Compound & Space group & Case & Functional & Remark & Result & measured \\
\hline
rhombohedral Cd2STe & R3m & - & DFT (PBE) & - & bulk modulus 42 GPa & - \\
TlI & - & isolated sheet, in-plane εxx = εyy = +1.5% & LAK & - & electron affinity 2.27 eV & - \\
rhombohedral TaCuAl10 & R-3 & - & DFT (PBEsol) & - & theoretical band gap 0.00 eV & - \\
cubic Cd4SeS3 & P-43m & - & DFT (r2SCAN) & - & static permittivity 9.4 & - \\
bcc Mo & - & - & revTPSS & - & volume 15.5 Å³/atom & volume 15.59 Å³/atom (diffraction) \\
Lu2Si2O7 & Fd-3m & +1% uniaxial strain along [110], other dimensions held & DFT (r2SCAN) & doubtful & mean electron mass 1.83 m_e & - \\
CoPd2NiGe4 & Pm & at 9 GPa & DFT-LDA & - & lattice constant a 5.442 Å; lattice constant b 3.330 Å; lattice constant c 5.895 Å; density 9.652 g/cm³; mean distance to the nearest neighbour 2.339 Å; shortest distance from Co to its first shell of neighbours 2.324 Å & - \\
TiSi2O6 & C2 & +0.75% biaxial strain in the (001) plane & rigid-ion Morse (force field) & - & volume 14.6 Å³/atom & - \\
trigonal Ga2AlBP4 & P3m1 & - & DFT-LDA & - & mean electron mass 0.24 m_e & - \\
tetragonal BaTe2 & I4/mcm & (001)-plane biaxial strain: +1% & DFT (r2SCAN) & - & theoretical band gap 0.79 eV & - \\
rhombohedral Mg4Ni3Ge & R32 & - & DFT (PBE) & - & energy of formation -0.19 eV/atom & - \\
hexagonal Cs2Zn3N2S & P6/mmm & - & HSE06@PBE & - & theoretical band gap 1.40 eV & - \\
cubic SrPbZrTiO6 & F-43m & - & DFT (PBE) & doubtful & mean electron mass 0.69 m_e & - \\
monoclinic Li2MnFeO4 & P2 & under biaxial strain of -1.5% in the (001) plane, other dimensions fixed & DFT (PBEsol) & - & net moment 0.00 μB/atom & - \\
rhombohedral PtGeSeTe & R3m & - & MACE-MPA-0 (machine-learned potential) & - & elastic constant C11 78.13 GPa; elastic constant C12 86.05 GPa; elastic constant C13 50.61 GPa; elastic constant C33 68.29 GPa; elastic constant C44 -59.98 GPa & - \\
ZrCrN2 & P-3m1 & on the lattice of ZrMoN2 & HSEsol & - & largest spin moment on one atom 2.436 μB & - \\
hexagonal ZrMoN2 & P-6m2 & - & DFT (PBE) & - & volume 11.2 Å³/atom & - \\
InTe & P63/mmc & - & DFT-LDA & - & density of states within about 0.2 eV of the Fermi level 0.306 states/eV per atom; mean Fermi velocity 8.510 10⁵ m/s; shear modulus (Hill average) 24.95 GPa; Young's modulus (Hill average) 64.21 GPa; energy relative to the R3m structure 0.04 meV/atom; Poisson's ratio (Hill average) 0.287 & - \\
PbSnO2 & - & sheet, +3.2% biaxial strain in its plane & WC & - & electron affinity 2.05 eV & - \\
rhombohedral WTe2 & R3m & - & r2SCAN+rVV10 & without LO-TO splitting & top optical phonon 244 cm-1 & - \\
trigonal TiReS3Se & P3m1 & at 3 GPa & PBE+D3(BJ) & - & lattice constant a 3.253 Å; lattice constant c 11.42 Å; density 6.495 g/cm³; mean distance to the nearest neighbour 2.409 Å; shortest distance from S to its first shell of neighbours 2.381 Å; longest distance from S to its first shell of neighbours 2.391 Å & - \\
orthorhombic NbWMo2S8 & Imm2 & under biaxial strain of +1% in the (010) plane, other dimensions fixed & PBE+D3(BJ) & - & density of states within about 0.4 eV of the Fermi level 0.227 states/eV per atom; energy relative to the unstrained cell 2.999 meV/atom; mean in-plane stress, positive in tension 2.663 GPa & - \\
orthorhombic Pb3Sn5 & C222 & - & MS2 & doubtful: it includes the strain energy of another functional's geometry & energy of formation 0.03 eV/atom & - \\
monoclinic Si5GeN8 & Pm & (001)-plane biaxial strain: +3% & DFT (PBE) & - & lattice constant a 7.950 Å; lattice constant b 3.043 Å; lattice constant c 7.676 Å; density 3.394 g/cm³; mean distance to the nearest neighbour 1.761 Å; shortest distance from N to its first shell of neighbours 1.727 Å & - \\
cubic TaMoW2 & F-43m & - & SevenNet-0 (machine-learned potential) & - & energy of formation -0.23 eV/atom & - \\
InBP2 & P3m1 & +2% uniaxial strain along [0001] & DFT (r2SCAN) & - & mean transverse strain -0.459 % & - \\
KNbO3 & P4mm & -1.6% biaxial strain in the (001) plane & GW (G0W0@LDA) & - & theoretical band gap 3.19 eV & - \\
orthorhombic NaLiB2F8 & Amm2 & (010)-plane biaxial strain: +0.5% & DFT (PBEsol) & - & longest distance from B to its first shell of neighbours 1.417 Å & - \\
La2SSe2 & - & sheet & HSEsol & - & ionization energy 7.45 eV & - \\
HfSO4 & - & sheet & DFT (PBEsol) & - & ionization energy 4.99 eV & - \\
MoReS4 & - & isolated sheet & DFT (PBEsol) & - & work function 4.50 eV & - \\
fcc Ni & - & [110], [001] shear strain component = +2.25% & DFT (PBE) & - & net moment 0.62 μB/atom & unstrained Ni (Fm-3m): saturation moment per atom 0.6 μB (bulk) \\